Task: estimate the OFR2 result for a (100)-oriented surface of perovskite cadmium metastannate (11.2 Å thick film).
Answer: E_vac − E_VBM 6.2 eV

Task: estimate the PBEsol+DMFT result for Ag_Ni (next to 4 Mn, 4 Ni and 4 Pt) in Mn3Co2Pt3Ni4 (P4mm, tetragonal) (25% Ag doping).
Answer: highest long-lived on-site d-electron moment in the paramagnetic (PM) phase 3.910 μB and instantaneous d-shell moment (maximum over sites) 4.006 μB

Q: What does BLYP give for neutral Va_Si (9-fold site) in Co6ZrSi4 (P-6m2, hexagonal) (supercell size: 33 atoms)?
A: The electronic DOS in a window of about ±0.4 eV centered on the Fermi energy is 0.841 states/eV per atom.

As measured, undoped Li2O (Fm-3m) has a band gap of 8.0 eV.
Task: estimate the r2SCAN meta-GGA result for Cr_Li (3-fold site) in anticotunnite lithium oxide (1 in every 32 substituted) (remark: doubtful).
Answer: computed maximum gap around the Fermi energy 2.531 eV

Q: What does MACE-MPA-0 (machine-learned potential) give for Hf3Nb3Sn2 (R-3)?
A: The volume is 20 Å^3/atom.

Task: estimate the DFT (PBEsol) result for a (11-20)-oriented surface of K2Hg2AsSb (P3m1, trigonal) (4.7 Å thick film).
Answer: E_vac − E_CBM 2.5 eV

Q: What does optPBE-vdW give for neutral Va_Sr in Ba8Sr6Ir (R-3, rhombohedral) (supercell size: 30 atoms)?
A: The electronic DOS in a window of about ±0.4 eV centered on the Fermi energy is 1.343 states/eV per atom.

Task: estimate the DFT (PBEsol) result for a neutral B interstitial in Pt5ZnAs (P4/mmm) (28-atom cell, from the pure elements).
Answer: E_f 0.4 eV

Task: estimate the r2SCAN meta-GGA result for the (111) surface of In3Sn (Pm-3m) (5.4 Å film) (remark: doubtful).
Answer: workfunction 4.1 eV

Task: estimate the r2SCAN meta-GGA result for Fe_Zn in ZnMoO4 (zinc molybdate) (P2/c, monoclinic) (1 in every 4 substituted).
Answer: computed energy of the lowest unoccupied state relative to the highest occupied state 0.166 eV

Q: What does r²SCAN+SOC give for a (10-10)-oriented surface of Zr3RuZn2 (P-3m1, trigonal) (8.0 Å thick film)?
A: The workfunction is 3.8 eV.

Q: What does r²SCAN+SOC give for a (110)-oriented surface of TiTa2NbC4 (P4/mmm, tetragonal) (11.0 Å thick film)?
A: The workfunction is 3.6 eV.

Task: estimate the r2SCAN meta-GGA result for As_S (site 4 of 4) in In3GaS4Te2 (Cm, monoclinic) (1 in every 12 substituted).
Answer: electronic DOS in a window of about ±0.4 eV centered on the Fermi energy 0.147 states/eV per atom

Q: What does mBEEF give for O_P (site 4 of 4) in Nb8As3P5 (Amm2, orthorhombic) (1 in every 10 substituted) (remark: doubtful: it includes the strain energy of another functional's geometry)?
A: The substitution energy is -0.4 eV.

Task: estimate the r2SCAN meta-GGA result for In_Al (next to 2 As and 2 P) in Ga2Al2PAs3 (Amm2, orthorhombic) (1 in every 8 substituted).
Answer: substitution energy 0.6 eV

Task: estimate the HSE06 hybrid DFT result for a (100)-oriented surface of Ta5Au (Cmmm, orthorhombic) (6.9 Å thick film).
Answer: electronic DOS in a window of about ±0.2 eV centered on the Fermi energy 0.685 states/eV per atom

Task: estimate the PBEsol+SOC result for a (001)-oriented surface of scheelite gadolinium vanadate (5.6 Å thick film).
Answer: maximum spin magnetic moment on a single atom 6.736 μB and maximum absolute local orbital moment 0.019 μB

Q: What does EAM (force field) give for Ti2AgCu3 (P3m1)?
A: The C44 is 33.77 GPa and the Poisson's ratio (Voigt–Reuss–Hill average) is 0.361.

Task: estimate the evGW0@r²SCAN result for CdI2-type vanadium(II) bromide (P-3m1, trigonal) (remark: not the ground state).
Answer: computed electronic band gap 4.3 eV

Q: What does PET-OMAD-S (machine-learned potential) give for neutral H_i in Pd6B (C2/c, monoclinic) (42-atom host supercell, B-rich regime)?
A: The E_f is -0.3 eV.

Q: What does MS1 give for neutral La_Zr in LaZr2CrN4 (P21/m, monoclinic) (supercell size: 32 atoms) (remark: doubtful: differences from other cells or methods may come from unequal k-meshes, smearings or other settings)?
A: The maximum spin magnetic moment on a single atom is 1.734 μB.

Q: What does r²SCAN+D3(BJ) give for Mo_Nb in NbVO5 (C2/m, monoclinic) (1 in every 6 substituted)?
A: The substitution energy is 2.7 eV.

Q: What does r2SCAN meta-GGA give for As_Si (site 2 of 11) in SnSi15 (Pmm2, orthorhombic) (1 in every 30 substituted) (remark: doubtful)?
A: The unit cell dimension c is 10.95 Å.

Task: estimate the HSE06 hybrid DFT result for a neutral Sn vacancy in Ag2CoSn3Se8 (R-3m) (28-atom cell).
Answer: cell spin magnetic moment 2 μB and maximum spin magnetic moment on a single atom 0.251 μB